First-principles data

Zr4CdGeC2 (P-6m2, no. 187)
functional: PET-MAD-S 1.6 (machine-learned potential)
mean atomic volume: 17.5 Å³/atom

TaHf4C2N3 (R-3m, no. 166), (0001) biaxial strain, ε = +2.4%
functional: PET-OMAD-S (machine-learned potential)
mean atomic volume: 11.8 Å³/atom

SrPbTi2O6 (Pmm2, no. 25), keeping the BaPbTi2O6 lattice
functional: GGA-PBEsol
theoretical smallest direct gap: 2.206 eV

VAl3N (Pm-3m, no. 221)
functional: GGA-PBE
remark: doubtful
near-Fermi-level density of states (DOS, window half-width ≈ 0.2 eV): 0.790 states/eV per atom

MnCo3 (P4/mmm), -2% biaxial strain in the (001) plane
functional: r2SCAN+rVV10
magnetic moment: 2.21 μB per atom
observed: unstrained Co0.75Mn0.25 (alloy, Fm-3m): saturation moment per atom = 0.5 μB (magnetisation)

4H-SiC (P63mc), +2.25% biaxial strain in the (0001) plane
functional: DFT-LDA
remark: without LO-TO splitting
highest optical phonon frequency at Γ: 898 cm⁻¹
observed: unstrained SiC (3-layer polytype, F-43m): highest zone-centre phonon = 795 cm⁻¹ (Raman)

wurtzite GaSb (P63mc, no. 186), at a pressure of 2 GPa
functional: GGA-PBEsol
remark: doubtful: the gap is so narrow that the bands may be crossed or inverted
theoretical smallest direct gap: 0.143 eV
observed: GaSb (P63mc): band gap = 0.84 eV (nanostructure, monochromated valence EELS onset)

IrCu2Al3 (Cmmm), +3.6% biaxial strain in the (001) plane
functional: r²SCAN
mean atomic volume: 13.6 Å³/atom

Ag2PbHfO4 (P-3m1)
functional: GGA-PBEsol
lattice parameter along the a axis: 3.438 angstrom
lattice constant c: 12.49 angstrom
ρ: 8.641 g/cc
average distance from each atom to its closest neighbor: 2.094 angstrom

SnSiC2 (P-4m2, no. 115)
functional: r2SCAN+rVV10
mean atomic volume: 12.9 Å³/atom

In4SeS3 (Pm, no. 6)
functional: GGA-PBEsol
lowest q = 0 optical phonon frequency ν_opt (minus sign if imaginary): 37.45 cm⁻¹

ZrCrMnOs (I-4m2)
functional: DFT-LDA
remark: doubtful
magnetic moment: 0.20 μB per atom